Calculated properties

Ge3Te2Se in Pnma, (100) surface | r2SCAN+rVV10 | surface energy 0.2 J m-2
Mg4Zr3N7 in R3 | r²SCAN | net magnetization 0.0 Bohr magnetons per atom
Be3GaAsTe3 in P3m1 | r2SCAN+rVV10 | volumetric mass density 5.12 g cm⁻³ | cohesive energy of the solid 3.60 eV per atom
PbPdO2 in Imma | Meep, on r2SCAN | extinction ratio of the wire-grid polariser at a wavelength of 248 nm 37.7 dB | WGP transmission T (λ = 248 nm) 43 %
Li3Se4 in C2 | r2SCAN+rVV10 | K_0 29 GPa
RbHgZnF6 in P42/mmc | r²SCAN | volumetric mass density 5.29 g cm⁻³ | energy relative to competing phases 44 meV per atom | cohesive energy of the solid 2.99 eV per atom | density of states at the Fermi level 0.29 per eV per atom
Mg2SiO4 in Cmc21 | r²SCAN | net magnetization 0.0 Bohr magnetons per atom
DyMg2Zn in F-43m | r²SCAN | atomic volume 21 Å3/atom
CuMg2AlSe4 in I-42m | a thermal average over PBEsol's bands (fitted to HSE06's) | n-type conductivity effective mass from HSE06 bands 0.195 m_0
Be4SeS3 in I-42m, temperature: 300 | HSE06 | component of the lattice thermal conductivity tensor along c at 300 K (DFT-HSE06, BTE) 71.43 W/mK
SrLa2Al2O7 in I4mm, temperature: 300, mass of: Sr, mass: 138.9 | Boltzmann equation in r2SCAN, with Sr's mass set to 138.9 | Tr(κ_ph)/3 at T = 300 K from the phonon Boltzmann equation at the r2SCAN level, with one atomic species assigned a different mass 8.14 W/mK | maximum directional κ_L at 300 K from the r2SCAN phonon Boltzmann transport equation with one element's mass modified 9.47 W/mK | r2SCAN BTE phonon thermal conductivity κ_ph in the direction of poorest heat conduction at 300 K, with one element assigned a different mass 5.46 W/mK | ratio of maximum to minimum directional lattice thermal conductivity at 300 K from the Boltzmann transport equation with r2SCAN and an altered atomic mass for one element 1.74 | κ_lat (avg., isotopically pure, 300 K, r2SCAN-BTE, mass of one element modified) 8.15 W/mK | mean phonon Γ/ω at 300 K (r2SCAN BTE, atomic mass of one species altered) 2.03 %
W2Si3As3Se4 in P-6, temperature: 300 | Boltzmann equation in r2SCAN+D4 | average κ_L at 300 K (BTE, r2SCAN) 46.66 W/mK | mean relative phonon linewidth at 300 K (dispersion-corrected r2SCAN) 0.2 % | Wigner coherence term as a fraction of the total lattice thermal conductivity at 300 K (r2SCAN, Boltzmann transport) 0.86 %
RaAg2GeS4 in I222 | r²SCAN | volumetric mass density 5.36 g cm⁻³ | energy relative to competing phases -32 meV per atom | cohesive energy of the solid 3.77 eV per atom
Ba3NiC6 in P63/m, temperature: 300 | Boltzmann equation in PET-MAD, on a structure that the potential relaxed and DFT didn't | orientationally averaged κ_ph at T = 300 K from the BTE with MLIP force constants 2.02 W/mK | MLIP-BTE lattice thermal conductivity κ_L in the best-conducting direction at 300 K 3.01 W/mK | lattice thermal conductivity along the least conductive direction at 300 K (BTE, machine-learned potential) 1.53 W/mK | ratio of κ_L along the most conductive direction to that along the least conductive at 300 K (Boltzmann transport, ML interatomic potential) 1.96 | directionally averaged lattice thermal conductivity κ_L of the isotopically pure crystal at 300 K from the phonon BTE with an ML potential 2.03 W/mK | mode-averaged relative phonon linewidth ⟨Γ/ω⟩ (MLFF + BTE, 300 K) 7.06 %
half-Heusler ZrNiSn in F-43m | r2SCAN+rVV10 | modulus of rigidity 83 GPa | elastic modulus 207 GPa; vs experiment: shear modulus 85 GPa (half-Heusler, isotropic polycrystal, printed as c44, RUS), Young's modulus 241.1 GPa (half-Heusler, polycrystal, nanoindentation)
Bi4O4I3Cl in Amm2 | r2SCAN+rVV10 | E_f -1.2 eV per atom
Y3BO in C2/m | PBEsol | atomic volume 19 Å3/atom
CuScOSe in P4/nmm | r²SCAN | volumetric mass density 5.74 g cm⁻³ | energy relative to competing phases 61 meV per atom | cohesive energy of the solid 5.34 eV per atom
LiMgCuGa in F-43m | PBEsol | modulus of rigidity 45 GPa | elastic modulus 110 GPa
ThRuP8 in P-31c | HSE06 | calculated min. direct gap 0.95 eV
GeP2 in Pa-3 | r²SCAN | net magnetization 0.0 Bohr magnetons per atom
Ti2Ta in I4/mmm | LDA | net magnetization 0.0 Bohr magnetons per atom
Lu5Pb3Ge in C2/m, (001) surface | r²SCAN | surface energy 1.1 J m-2
Mg2CdN2 in I4/mmm | r²SCAN | atomic volume 17 Å3/atom
CaTi2O4-type MgCr2O4 | r2SCAN+U | atomic volume 9 Å3/atom; vs experiment: MgCr2O4 (Fd-3m): volume 10.33 Å³/atom (diffraction)
CsNa2Ge2Cl7 in Fmm2 | r²SCAN | calculated min. direct gap 2.79 eV
AgBO2 in Cc | r²SCAN | E_f -1.6 eV per atom
Ca2TiO4 in I4/mmm | B3LYP, of the electrons alone, at long wavelengths | birefringence Δn 0.007 | RI 2.072
Sc4SeS5 in Pmmm | r2SCAN+rVV10 | modulus of rigidity 40 GPa | elastic modulus 100 GPa
Tl2Ba2Mg11Sb2F34 in P-1 | DD-r2SCANH with spin-orbit coupling | bandgap difference (lowest direct − fundamental, DD-r2SCANH) 0.05 eV
NaLi3Cu2Sn2 in P3m1 | r²SCAN | width of the photon-energy interval showing hyperbolic behaviour 0.64 eV | CIELAB chroma C*_ab 3 | lightness in CIE L*a*b* colour space 74 | CIE a* -3 | CIELAB yellow-blue coordinate b* 0.0 | minimum ħω_p over polarizations 1.64 eV
CaCu4Si3 in P4/mmm | r²SCAN | transport spin polarization (negative if minority spins dominate) 0.00 % | smallest principal value of the plasma frequency tensor 5.29 eV | largest principal value of the plasma frequency tensor 6.29 eV | ρ × λ 11.1 10⁻¹⁶ Ω m² | ρ × λ (best axis) 10.3 10⁻¹⁶ Ω m² | resistivity scaling figure of merit ρ_0 × λ (worst axis) 13.4 10⁻¹⁶ Ω m²